crystal & space group & system & lab value & method & remark & result \\
\hline
TaAg2SbO6 & R-3 & - & - & AM05 & - & orientationally averaged effective hole mass (harmonic average) 2.018 m_e; G_H 70.24 GPa; VRH Young's modulus 186.3 GPa; highest zone-center phonon frequency of the computed cell 819.4 cm⁻¹; Hill-averaged Poisson ratio 0.327; polycrystalline P-wave velocity 5.684 km s⁻¹ \\
delafossite CuInO2 & R-3m & (11-20) surface, 5.0 Å film & - & PBE & - & specific surface energy 0.86 J m⁻² \\
hafnium tantalum nitride HfTaN2 & P-6m2 & (11-20) surface plane, 9.0 Å film & - & r2SCAN & - & density of states within about 0.2 eV of the Fermi energy 0.433 states/eV per atom \\
cubic gallium(III) nitride(110) slab & - & 8.1 Å film & GaN (P63mc): electron affinity = 4.1 eV (n-type) & r2SCAN & - & EA 4.01 eV \\
ordered MgS0.25Se0.75(11-20) slab & R3m & 6.2 Å film & - & HSE06 & - & theoretical bandgap energy 3.73 eV \\
ordered Ge2.5Si0.5C & R3m & B at the Si position, 1 in 4 & - & r2SCAN & - & density of states within about 0.4 eV of the Fermi energy 0.080 states/eV per atom \\
BiSbSe3(010) slab & Cc & 7.5 Å film & - & HSE06@PBE & - & EA 3.87 eV \\
barium strontium rhodium germanide BaSrRh4Ge4 & C2/m & neutral Rh self-interstitial, 30-atom cell, from the pure elements & - & PET-OMat-S (machine-learned potential) & - & defect formation enthalpy ΔH_f 1.16 eV \\
TaCuAl10 intermetallic & P-1 & neutral vacancy on the Al sublattice (next to 9 Al and 3 Cu), 36-atom cell & - & PBEsol & - & density of states within about 0.4 eV of the Fermi energy 0.396 states/eV per atom \\
ordered Zr0.25Ti0.75O2 & C222 & - & - & HSE06 & - & theoretical largest gap near E_F 3.741 eV; theoretical E_gap (HOMO-LUMO) 3.741 eV \\
B20 iron monosilicide(001) slab & - & 6.6 Å film & - & LAK & doubtful & work function φ 4.58 eV \\
alpha-quartz GeO2 & P3121 & - & a = 4.972, c = 5.648 Å (quartz type), density = 4.228 g/cm³ (α-quartz type, 298 K) & LDA & - & a-axis length 4.877 Å; lattice constant c 5.641 Å; density ρ 4.486 g/cm3; mean distance to the closest neighbouring atom 1.755 Å; shortest interatomic contact 1.755 Å \\
potassium rubidium nickel oxide KRb3Ni2O4 & Amm2 & - & - & r2SCAN & doubtful & orientationally averaged effective hole mass (harmonic average) 1.949 m_e \\
NaSn2As2 & C2/m & - & NaSn2As2 (R-3m): volume = 25.55 Å³/atom (diffraction) & PET-MAD-S 1.6 (machine-learned potential) & - & volume 25.6 Å3/atom \\
ordered Sn0.5Si0.5O2 & Cmmm & neutral vacancy on the Sn sublattice, 24-atom cell & - & PBEsol & doubtful: the moment doesn't fit the electron count, so bands are partly filled on this k-mesh & total spin moment per cell 1.004 μB; maximum local spin moment 0.142 μB \\
ruthenium nickel silicide RuNiSi4 & C2/m & (100) surface plane, 12.4 Å film & - & PBE & - & work function φ 4.97 eV \\